DFT results

## anticotunnite Mg2Si
DFT (r2SCAN) results
computed band gap: 0.0 eV
experiment: Mg2Si (cubic, Fm-3m): band gap = 0.77 eV

## Pd24IrCo7 (No. 221)
DFT (r2SCAN) results
computed band gap: 0.0 eV

## chalcopyrite InAgTe2
hybrid DFT (HSE06) results
computed band gap: 1.0 eV
experiment: band gap = 0.95 eV (chalcopyrite, thermal gap at 0 K)

## V36MoRh17C18 (P-6m2)
DFT (r2SCAN) results
computed band gap: 0.0 eV

## AlGa2AsSe3 (No. 8)
DD-RSH-CAM with spin-orbit coupling results
computed band gap: 1.6 eV

## ZnTl2SiTe4 (No. 121)
DFT (r2SCAN) results
computed band gap: 0.8 eV

## BaBePO4F (No. 9)
hybrid DFT (HSE06) results
computed band gap: 8.2 eV

## GaGeSe (R-3m)
r2SCANh results
computed band gap: 1.2 eV

## Cu2GeTeS2 (Cc)
hybrid DFT (HSE06) results
computed band gap: 1.2 eV

## Mn3C2 (No. 167)
DFT (r2SCAN) results
computed band gap: 0.0 eV

## Nb3Bi5O15 (No. 30)
hybrid DFT (HSE06) results
computed band gap: 2.6 eV

## Ga2BaSiS6 (No. 1)
hybrid DFT (HSE06) results
computed band gap: 3.9 eV
experiment: Ga2BaSiS6 (alloy, R3): band gap = 3.75 eV

## Zr2SiAs3 (No. 115)
DFT-PBEsol results
computed band gap: 0.0 eV

## SnCa2S4 (No. 62)
hybrid DFT (HSE06) results
computed band gap: 3.4 eV
experiment: SnCa2S4 (orthorhombic): band gap = 2.32 eV

## NiVO4 (C2/m)
r2SCANh results
computed band gap: 0.7 eV

## Ga8Ag7NaO16 (No. 1)
r2SCANh results
computed band gap: 1.7 eV

## aragonite CaCO3 (No. 62)
hybrid DFT (HSE06) results
computed band gap: 6.3 eV

## spinel ZnY2Se4
DFT (r2SCAN) results
computed band gap: 0.7 eV

## Mg12Zn11GeSe24 (Pm)
HSEsol results
computed band gap: 1.6 eV

## Ir5VTi6 (No. 65)
DFT (r2SCAN) results
computed band gap: 0.0 eV

## V8Zn16Bi7HoO48 (No. 1)
hybrid DFT (HSE06) results
remark: 4f levels left out
computed band gap: 4.1 eV

## brookite TiO2 (Pbca)
DD-r2SCANH results
computed band gap: 4.1 eV
experiment: band gap = 3.2 eV (brookite)

## moganite (SiO2) (C2/c)
hybrid DFT (HSE06) results
computed band gap: 7.8 eV
experiment: SiO2 (amorphous, fused silica): band gap = 9.0 eV (298 K)

## ScKSe2 (No. 166)
hybrid DFT (HSE06) results
computed band gap: 2.3 eV

## Pd3KO4 (No. 223)
DFT (r2SCAN) results
computed band gap: 0.0 eV

## gasparite-(La) (LaAsO4)
hybrid DFT (HSE06) results
computed band gap: 6.4 eV

## MoGa7Si8O28 (No. 1)
hybrid DFT (HSE06) results
computed band gap: 2.9 eV

## Fe2CoAl (F-43m)
DFT (r2SCAN) results
computed band gap: 0.0 eV

## Al7YN8 (No. 8)
hybrid DFT (HSE06) results
computed band gap: 4.5 eV

## collinsite (Ca2Mg(PO4)2·2H2O)
hybrid DFT (HSE06) results
computed band gap: 7.5 eV

## CaCu5-type Ni5Y
DFT (r2SCAN) results
computed band gap: 0.0 eV
experiment: band gap = 0 eV (Haucke compound, a metal, no gap)

## InYS3 (No. 62)
hybrid DFT (HSE06) results
computed band gap: 1.9 eV